DFT results

We ran B3LYP on Y3GaN4 in R-3m, rhombohedral and found that its computed lowest direct bandgap is 2.853 eV.
When Ba2LaTaO6 in C2/m (+1% biaxial strain in the (001) plane) is calculated with HSE06@PBE, the computed lowest direct bandgap is 5.547 eV.
We ran HSE06@PBE on B20 RuGe in P213 (remark: doubtful: the step to a band edge, which was taken from another method's bands, may not hold here) and found that its computed lowest direct bandgap is 0.343 eV. When RuGe (P213) is measured, the band gap is 0.15 eV (B20 cubic, ceramic, electrical resistivity).
We ran DFT-r2SCAN on willemite-II trisilicon tetranitride (biaxially strained by -1.5% in the (001) plane) and found that its computed lowest direct bandgap is 4.900 eV. As measured, unstrained Si3N4 (γ, spinel, Fd-3m) has a band gap of 5.05 eV.
We ran DFT-HSE06 on NaGaO2 in P3m1 (on the lattice of CuGaO2) and found that its computed lowest direct bandgap is 1.894 eV.
When ordered ScIn0.5Ga0.5O3 in P-3m1, trigonal (uniaxial [0001] strain of -0.75%) is calculated with r2SCANh, the computed lowest direct bandgap is 3.329 eV.
When C (carbon) in Ia-3, cubic is calculated with B3LYP, the computed lowest direct bandgap is 4.321 eV. When C (diamond, Fd-3m) is measured, the smallest direct gap is 7.5 eV (approximate).
When ordered PbS0.5Se0.5 in R-3m, rhombohedral (external pressure of 2 GPa) is calculated with DFT-PBE, the computed lowest direct bandgap is 0.349 eV. In experiments on PbS0.5Se0.5 (alloy, Fm-3m) at ambient pressure, the band gap is 0.33 eV (300 K).
When K2TaBiO6 in Fm-3m, cubic is calculated with DFT-HSE06, the computed lowest direct bandgap is 2.173 eV.
When In2AlN3 in P3m1, trigonal (biaxially strained by -2% in the (0001) plane) is calculated with HSE06@PBE, the computed lowest direct bandgap is 1.165 eV.
When ordered Sn0.5Ge0.5Se0.5Te0.5 in Pm, monoclinic (uniaxial [010] strain of -0.8%) is calculated with HSE06@PBE, the computed lowest direct bandgap is 1.003 eV.
When chalcopyrite magnesium silicon nitride in I-42d, tetragonal (external pressure of 7.5 GPa) is calculated with DFT (LDA), the computed lowest direct bandgap is 3.556 eV. Experimentally, MgSiN2 (Pna21) has a smallest direct gap of 6.35 eV (film, optical transmittance).